Simulation summary

Within HISS, a (001)-oriented surface of strontium mononitride (SrN) in C2/m (6.6 Å thick film) is found to have an ionization potential (IP) of 1.6 eV. Within r²SCAN, a (100)-oriented surface of ordered Hg0.6Zn0.4Te in C2 (20.0 Å thick film) is found to have an ionization potential (IP) of 5.5 eV. Within GGA-PBEsol, Sc6BiSb2Se3 in C2/m is found to have a formation energy from the elements of -1.3 eV/atom. The V_Pd (q = 0) defect in Pd2Ge in I4/mmm (24-site supercell) was studied in mBEEF, where its density of states within about 0.4 eV of the Fermi energy equals 0.377 states/eV per atom. Within HSE06+D3(BJ), a 2D sheet of Ca2HgBr6 in C2/m (1L nanosheet) is found to have an EA of 4.4 eV. A (11-20)-oriented surface of Ba2AgCu in R3m (4.6 Å thick film) was studied in r2SCAN+SOC, where its density of states within about 0.2 eV of the Fermi energy equals 0.559 states/eV per atom. Within TASK, a 2D sheet of Ta2BSe2 in R-3m (2 layers thick) (remark: doubtful) is found to have an E_vac − E_F of 5.1 eV. ordered Hf0.75Zr0.25Fe in P4/mmm was studied in r²SCAN, where its density of states within about 0.4 eV of the Fermi energy equals 0.515 states/eV per atom. The Cu_Ta defect in 1T-tantalum(IV) sulfide in P-3m1 (on 1 of 9 sublattice sites) was studied in MACE-MPA-0 (machine-learned potential) (remark: doubtful: it includes the strain energy of another functional's geometry), where its substitutional energy equals 2.9 eV. Within r²SCAN, Pb2Ge8Se3STe6 in Cm is found to have a V/N of 27 Å³ per atom. A neutral Pd-on-Ni antisite in PdNiIn2 in Fm-3m (32-atom cell, from the pure elements) was studied in HSE (remark: doubtful: it includes the strain energy of another functional's geometry), where its E_form equals -1.1 eV. Experiment gives LuVO4 (I41/amd) an optical gap of 3.76 eV (at an unstated temperature, by optical absorption, on a single crystal). Within GGA-PBEsol, the H_O defect in zircon-type lutetium vanadate in I41/amd (on 1 of 24 sublattice sites) (remark: doubtful) is found to have a calculated largest spacing between adjacent energy levels near the Fermi level of 2.928 eV. Within SOGGA11, the Hf_Sc defect (site 2 of 2) in Sc6GeSe2S3 in C2/m (on 1 of 18 sublattice sites) is found to have a density of states within about 0.4 eV of the Fermi energy of 0.454 states/eV per atom. The Mn_Ag (q = 0) defect in AgMnSe2 in P-3m1 (relative to the pure elements, supercell of 36 atoms) was studied in GGA-PBEsol, where its E_form equals 0.0 eV. Within LDA, a (110)-oriented surface of PdNiZnIn in F-43m (6.5 Å thick film) (remark: doubtful: it includes the strain energy of another functional's geometry) is found to have a surface formation energy of 1.6 J m⁻². Within GGA-PBEsol, a (10-10)-oriented surface of La6GaSn2 in P-62m (21.2 Å thick film) is found to have a density of states within about 0.2 eV of the Fermi energy of 1.218 states/eV per atom.